DFT-r2SCAN run on tetragonal Al2Pd3 [I4/mmm], (110) surface plane, d_slab = 4.4 Å finished: work function Φ = 4.66 eV
AM05 run on MgAl4 [C2/m], (001) surface, 18.7 Å film finished: work function Φ = 4.04 eV
DFT-PBEsol run on ScCd3, thin (0001)-oriented layer, ≈10 Å thick, Cd → Mg substitution at the outermost Cd sites finished: work function Φ = 3.84 eV
DFT-PBEsol run on tetragonal AuCuBi [P4/nmm], (100) surface plane, d_slab = 8.4 Å finished: work function Φ = 4.62 eV
DFT-PBEsol run on AgCoO2 [R-3m], (11-20) surface, 8.5 Å film finished: work function Φ = 4.51 eV
DFT-PBE run on Td-WTe2, two-dimensional crystal, layer number N = 1 finished: work function Φ = 4.38 eV [experiment: WTe2 (Pmn21): work function 4.9 eV ((001) face, laser ARPES)]
DFT-PBE run on ZrTiGe2Si2 [F222], (110) surface, 8.8 Å film finished: work function Φ = 3.98 eV
DFT-PBE run on tetragonal PtNiGeSi [P4mm], (110) surface plane, d_slab = 4.7 Å finished: work function Φ = 4.76 eV
DFT-r2SCAN run on MoCo [P4/mmm], (101) surface, 4.3 Å film finished: work function Φ = 4.89 eV
DFT-PBE run on rock-salt HfN, (001) surface plane, d_slab = 13.5 Å finished: work function Φ = 2.21 eV [experiment: HfN (Fm-3m): work function 3.7 eV]
optB88-vdW run on RhSn [P213], (001) surface, 10.2 Å film finished: work function Φ = 4.62 eV
DFT-PBEsol run on TiNbMo2 [Imm2], (010) surface, 4.4 Å film finished: work function Φ = 4.43 eV